Calculations on NbVO5 (P4/nmm) with optPBE-vdW (remark: doubtful: it includes the strain energy of another functional's geometry) yield a ΔH_f of -2.73 eV/atom. Calculations on rhombohedral SrCo₄O₈ (R3̄m) with r²SCAN+rVV10 yield a DOS near E_F (about ±0.4 eV) of 0.496 states/eV per atom, a spin polarization P close to the Fermi level of -72.31 % and a maximum site-projected spin moment of 0.433 Bohr magnetons. With GW (G0W0 from r²SCAN), we obtain for Cd2Zn4STe5 (Cm) a calculated band gap of 1.81 eV. With v2-sregTM, we obtain for a neutral Cu vacancy in MgCu2SbS4 (I-42m) (32-atom cell) a DOS near E_F (about ±0.4 eV) of 0.314 states/eV per atom. Calculations on In3GaAl6As6Sb4 (C2) with PBEsol yield an atomic volume of 26.8 Å3/atom. Calculations on Co2FeAl (Fm-3m) with MS-B86bl yield a DOS near E_F (about ±0.4 eV) of 0.269 states/eV per atom, a spin polarization P close to the Fermi level of 53.69 % and a maximum site-projected spin moment of 2.799 Bohr magnetons. In experiments on CoFe0.5Al0.5 (Pm-3m), the ordered moment is 2.68 μB (film, 10 nm, for Fe, 300 K, XMCD sum rules). Calculations on Ru substituting for Ta in C15 TaCo2 (Fd-3m) (1 in 8) with PBEsol+DMFT yield a long-time d-shell moment in the paramagnet (maximum over sites) of 0.303 Bohr magnetons and a maximum short-time (τ = 0) d-shell moment of 1.517 Bohr magnetons. With PBEsol, we obtain for a neutral vacant lanthanum site in trigonal La₂YO₃ (P3̄m1) (24-atom cell) a DOS near E_F (about ±0.4 eV) of 0.366 states/eV per atom. With PBEsol, we obtain for orthorhombic La₄Lu₂IrTe₂ (Amm2) an isotropic aggregate V_S of 1.722 km/s and a Θ_D (elastic) of 189.5 K. With v2-sregTM, we obtain for indium-site zinc in trigonal TiVInC (P3̄m1) (1 in 8) a DOS near E_F (about ±0.4 eV) of 0.514 states/eV per atom. Calculations on a neutral vacant germanium site in tetragonal Zr₄InGe (P4/mcc) (24-atom cell) with HSE06 yield a DOS near E_F (about ±0.4 eV) of 0.705 states/eV per atom. Calculations on the (010) surface of Pb5S3Te2 (R-3m) (6.5 Å film) with HSE06 yield an electron affinity (EA) of 4.23 eV. Calculations on a tetragonal Nb₂Ir₂In(101) slab (P4/mbm) (9.6 Å film) with rev-vdW-DF2 yield a workfunction of 4.25 eV. With PBEsol, we obtain for a monoclinic Ti₂TaMo₆(100) slab (C2/m) (7.7 Å film) a DOS near E_F (about ±0.2 eV) of 1.113 states/eV per atom. With r2SCAN, we obtain for neutral antisite cobalt on the yttrium sublattice in tetragonal YCoBN (P4/nmm) (32-atom cell, from the pure elements) a ΔE_f of 5.32 eV. Calculations on oxygen-site selenium (site 1 of 3) in monoclinic HfAsO₄F (C2/m) (1 in 16) with TM (remark: doubtful: it includes the strain energy of another functional's geometry) yield a ΔE_sub of 3.15 eV. Calculations on monoclinic CoPtIr₂Ge₂Si₆ (Pm) with PET-OMat-S (machine-learned potential) yield an atomic volume of 15.7 Å3/atom. Calculations on a (0001) thin film of RuIr₂Co₂ (about 10 Å thick (on the ordered crystal's own axes), with Rh for the outermost Ir) with optB86b-vdW yield a DOS near E_F (about ±0.2 eV) of 1.576 states/eV per atom, a spin polarization P close to the Fermi level of -19.30 % and a maximum site-projected spin moment of 1.518 Bohr magnetons. Calculations on monoclinic Co₂IrPtAl₁₂ (Pm) with PBEsol yield a DOS near E_F (about ±0.4 eV) of 0.600 states/eV per atom, a spin polarization P close to the Fermi level of -21.80 %, a maximum site-projected spin moment of 1.044 Bohr magnetons and a mixing energy relative to CoPtAl₆ and CoIrAl₆ in the R3m structure of 5.934 meV per atom. Calculations on an orthorhombic YGe₃(100) slab (Cmcm) (6.0 Å film) with r2SCAN yield an avg. NN distance r_NN of 2.562 Å, a separation of the film's two opposite outermost atomic planes of 3.983 Å and a shortest interatomic distance d_min of 2.412 Å. Calculations on Ru3Co2RhAl6 (Cmmm) with r2SCAN yield an average distance from Rh to its 8 nearest neighbors of 2.551 Å. With HISS, we obtain for oxygen-site germanium (site 4 of 5) in monoclinic InVO₄ (C2/m) (1 in 16) (remark: doubtful: differences from other cells or methods may come from unequal k-meshes, smearings or other settings) a maximum site-projected spin moment of 0.792 Bohr magnetons. With r2SCAN, we obtain for a monoclinic GaAlSSe₂(010) slab (Cc) (11.5 Å film) an ionization potential (IP) of 6.19 eV. Calculations on a neutral vacant vanadium site (site 2 of 7) in orthorhombic V₁₅Co (Cmmm) (32-atom cell) with SOGGA yield a DOS near E_F (about ±0.4 eV) of 1.497 states/eV per atom.